[PBE] Ti2V3MoN6 (P3m1), P = 5 GPa: atomic volume = 9.1 Å^3/atom
[PET-OMat-S (machine-learned potential)] GeSi13 (R3m): atomic volume = 20.6 Å^3/atom
[PBE+U] Rb2KVF6 (Fm-3m): electronic density of states near the Fermi level (within about 0.2 eV) = 0.753 states/eV per atom, spin polarisation of the electronic states near the Fermi level = 100 %, maximum atom-resolved spin moment = 1.905 μB
[PET-MAD-S 1.6 (machine-learned potential)] Al4As3Sb (Pmm2): Hill-averaged shear modulus GH = 36.50 GPa, Young's modulus (Voigt–Reuss–Hill average) = 91.55 GPa
[PBEsol] SnS (Pnma): Debye temperature (elastic) = 247.7 K; vs measured: Debye temperature = 300 K (orthorhombic layer, calorimetric, three-dimensional Debye fit over narrow temperature range)
[GW (G0W0@PBEsol)] MgZn2Te3 (P3m1): calculated band gap = 2.25 eV
[LAK] YInGa2O6 (P-3m1) (remark: doubtful: it includes the strain energy of another functional's geometry): enthalpy of formation = -2.58 eV/atom
[PBEsol] HfTiS2Se2, sheet: enthalpy of formation = -1.32 eV/atom
[PBEsol] MgZn3SnO6 (R3m) (remark: doubtful: it includes the strain energy of another functional's geometry): enthalpy of formation = -1.72 eV/atom
[r2SCAN] TiSiO4 (Pmmm), P = 5 GPa: lattice parameter a = 2.793 Å, cell parameter along the b axis = 6.207 Å, cell length c = 6.239 Å, calculated density = 4.297 g cm⁻³, mean NN distance = 1.824 Å, average distance from the Ti site to its 6 nearest neighbors = 1.906 Å
[PET-OMAD-S (machine-learned potential)] Li4PdCdPb2 (R3m): bulk modulus = 46 GPa
[PET-OMAD-S (machine-learned potential)] Li6PAs (P4/mmm): lowest Γ-point phonon frequency excluding acoustic modes (imaginary reported as negative) = 75.38 1/cm
[r2SCAN] Hf2PtGa (Pmmm): electronic density of states near the Fermi level (within about 0.4 eV) = 0.773 states/eV per atom
[MACE-MPA-0+D3(BJ) (machine-learned potential)] KTaO3 (R3m): atomic volume = 12.9 Å^3/atom; vs measured: KTaO3 (Pm-3m): volume = 12.69 Å³/atom (298 K, diffraction)
[MACE-MPA-0 (machine-learned potential)] GaAlNAs (P3m1) (remark: without LO-TO splitting): maximum zone-center phonon frequency (no LO-TO splitting) = 475 1/cm
[PBEsol] MgZnSe2 (P4/mmm): atomic volume = 19.3 Å^3/atom